C6H18Cl2O6P2Pd (Cc): calculated and measured properties

Volume
- calculated, r2SCAN+rVV10: 10.19 Å³/atom
- experiment: 10.82 Å³/atom (125 K, diffraction)